DFT results

[WC] B3 AlAs, -3% biaxial strain parallel to (001), zero out-of-plane strain: calculated direct gap Eg,dir = 2.170 eV [measured: unstrained AlAs (zincblende, F-43m): smallest direct gap 3.14 eV (300 K, transmission)]
[EAM (force field)] Mo6PtAl (P-4m2, #115), uniaxial strain ε = +1.5% along [100]: strain energy = 3.694 meV per atom, uniaxial stress (+ tensile, − compressive) = 4.844 GPa
[MACE-MPA-0 (machine-learned potential)] rock-salt PbTe (Fm-3m, #225): volume per atom = 35.4 Å³ per atom [measured: volume 33.60 Å³/atom (diffraction)]
[WC] 2H-SiC (P63mc, #186), uniaxial strain ε = -1.5% along [0001]: calculated direct gap Eg,dir = 3.758 eV [measured: unstrained SiC (3C, F-43m): smallest direct gap 6.0 eV (298 K)]